Computed values

With PBEsol0, we obtain for HgPb5Se3Te3 (P3m1, No. 156) a volume of 29.6 Å³/atom.
Calculations on As3Ga2In2P (R3m, No. 160) with PET-OMAD-S (machine-learned potential) yield a volume of 24.8 Å³/atom.
In experiments on CuI (F-43m) at ambient pressure, the volume is 29.08 Å³/atom (diffraction). With PBEsol, we obtain for zinc-blende CuI (under 1 GPa) a volume of 25.7 Å³/atom.
Calculations on W3MoSi8 (P4/mmm) with r2SCAN yield a volume of 13.4 Å³/atom.
Experimentally, unstrained Au (Fm-3m) has a volume of 16.96 Å³/atom (diffraction). Calculations on Au (-3% uniaxial deformation along [001]) with OFR2 (remark: doubtful: the k-mesh, or the interpolation on it, may be too coarse) yield a volume of 17.2 Å³/atom.
With r2SCAN, we obtain for I4LiNa2Tl (Cmmm, No. 65) (+0.5% equibiaxial strain in (010)) a volume of 34.9 Å³/atom.
With r2SCAN+SOC, we obtain for K4Pt2SeS3 (C2) a volume of 24.9 Å³/atom.
When unstrained AsGa (F-43m) is measured, the volume is 22.59 Å³/atom (diffraction). With HISS, we obtain for SC16 AsGa (Pa-3, No. 205) (+2.25% equibiaxial strain in (111)) a volume of 21.4 Å³/atom.